Simulation summary

Compound  Space group  System  Method  Remark  Result  lab value
α-SnS  -  free-standing 2D crystal, 3 ML  rVV10  -  CBM depth below vacuum 3.59 eV  SnS (Pnma): electron affinity = 3.65 eV (single crystal, 300 K, XPS and IPES)
Mo₃SeS₅  -  free-standing 2D crystal  GGA-PBE  doubtful  CBM depth below vacuum 3.85 eV  -
CoNiSi₄  P4/nmm  -  GGA-PBEsol  -  volume 12.7 Å³/atom  -
hexagonal Na3Bi  P63/mmc  -  MACE-MPA-0 (machine-learned potential)  -  E_form -0.38 eV/atom  formation enthalpy = -180 kJ/mol, or -0.46 eV/atom (powder, experimental enthalpy quoted from thermochemical tables)
Y2CoAgSb2  R3m  -  MACE-MPA-0 (machine-learned potential)  -  bulk modulus 77 GPa  -
WMo  P4/mmm  neutral Mo-on-W antisite, under +0.75% of biaxial strain in the (001) plane, 32-atom cell  DFT-LDA  -  density of states within about 0.4 eV of the Fermi energy 0.573 states/eV per atom  -
Sb₄S₃Te₃  Cm  free-standing 2D crystal, 2 ML  PBE+D3(BJ)  -  mean NN distance 2.828 angstrom; distance between the outermost atomic planes 16.64 angstrom; average interlayer spacing 9.649 angstrom  -
(100)-oriented LaSbTe surface  P4/nmm  8.8 Å thick film  GGA-PBE  -  mean NN distance 3.073 angstrom; film thickness measured between the outermost atomic centers 7.349 angstrom; minimum atomic pair distance r_min 2.962 angstrom  -
2H-SiC  -  Ge_C defect, on 1 of 18 sublattice sites  GGA-PBEsol  -  a-axis length 3.121 angstrom; cell length c 5.131 angstrom; average distance from the impurity site to the 4 nearest atoms 2.185 angstrom; relative change in volume per atom 4.476 %  -
GaAl2AsSb2  P3m1  (11-20) surface, 8.6 Å film  PET-OMat-S (machine-learned potential)  -  E_surf 0.51 J/m2  -
(101̄0)-oriented wurtzite ZnO surface  -  11.4 Å thick film  PBE+D3  -  ionization potential 5.84 eV  ionisation energy = 7.82 eV ((10-10) face)
YTaMo4  F-43m  -  PW91  doubtful: it includes the strain energy of another functional's geometry  E_form 0.08 eV/atom  -
BaHgO₂  R3̄m  -  GGA-PBE  -  E_form -1.65 eV/atom  -
(100)-oriented Ga₂Al₃Sb₅ surface  C2  19.4 Å thick film  r²SCAN  doubtful: it includes the strain energy of another functional's geometry  E_surf 0.98 J/m2  -
Sn₂PbHgSeTe₃  Amm2  -  DFT-LDA  -  E_form -0.32 eV/atom  -
ThSb₂  Cmme  Sn_Sb defect (5-fold site), 1-in-16 doping, with +1.5% equibiaxial strain parallel to (110)  GGA-PBEsol  -  substitution energy E_sub 1.06 eV  -
GaBP₂  R3m  Zn_Ga defect, on 1 of 7 sublattice sites  PBEsol+D3  doubtful: it includes the strain energy of another functional's geometry  substitution energy E_sub 0.28 eV  -
(111)-oriented α-Fe surface  -  7.2 Å thick film  GGA-PBEsol  doubtful  minimum atomic pair distance r_min 2.307 angstrom  -
TiNbAl6  C2/m  Zn substituting for Al (next to 8 Al, 1 Nb and 3 Ti), 1 in 18  GGA-PBEsol  -  a-axis length 9.404 angstrom; unit cell dimension b 3.803 angstrom; cell length c 7.617 angstrom; average distance from the impurity site to the 12 nearest atoms 2.792 angstrom; relative change in volume per atom -0.324 %  -
HfGe  P-3m1  As substituting for Ge, 12.5% As  GGA-PBE  -  a-axis length 3.605 angstrom; cell length c 7.471 angstrom; average distance from the impurity site to the 3 nearest atoms 2.531 angstrom; relative change in volume per atom 2.206 %  -
InGaS₂  P6₃mc  neutral Ga_In defect, referenced to the elemental phases, 32 atoms per supercell, biaxial ε_∥ = +1.5% in (0001)  PBE+D3(BJ)  -  E_form -0.27 eV  -
SnPt₂Se₆  P3̄m1  -  r2SCAN+D3(BJ)  -  E_form -0.44 eV/atom  -
TaGaAs  C2  -  MACE-MPA-0 (machine-learned potential)  without LO-TO splitting  top zone-centre optical mode 199 cm-1  -
1T-PtSSe  -  neutral V_S defect, simulation box of 27 atoms  GGA-PBE  doubtful  density of states within about 0.4 eV of the Fermi energy 0.275 states/eV per atom  -
MoTe2  P21/m  sheet, 2 layers  DFT-LDA  -  cleavage energy 0.25 J/m2  -
rutile RuO₂  -  -  GGA-PBE  -  density of states within about 0.2 eV of the Fermi energy 0.595 states/eV per atom  -
PbGeCSi  P3m1  -  GGA-PBEsol  -  volume 19.6 Å³/atom  -
BN  P-6m2  -  rev-vdW-DF2  -  volume 8.9 Å³/atom  BN (F-43m): volume = 5.91 Å³/atom (diffraction)
HfTaSi₂  P4/mmm  neutral V_Hf defect, 32-atom supercell, referenced to the pure elements  GGA-PBEsol  -  E_form 2.77 eV  -
EuRu4P12  Im-3  neutral Ru-on-P antisite, 34-atom cell  r²SCAN  doubtful  density of states within about 0.4 eV of the Fermi energy 0.327 states/eV per atom; spin polarisation of the electronic states near the Fermi level 33.54 %  -
(010)-oriented In₃PAsSb surface  Cm  8.7 Å thick film  GGA-PBEsol  -  mean NN distance 2.595 angstrom; film thickness measured between the outermost atomic centers 7.458 angstrom; minimum atomic pair distance r_min 2.517 angstrom  -
(010)-oriented CdHg₂ZnS₄ surface  Cm  4.1 Å thick film  GGA-PBE  -  calculated band gap 1.70 eV  -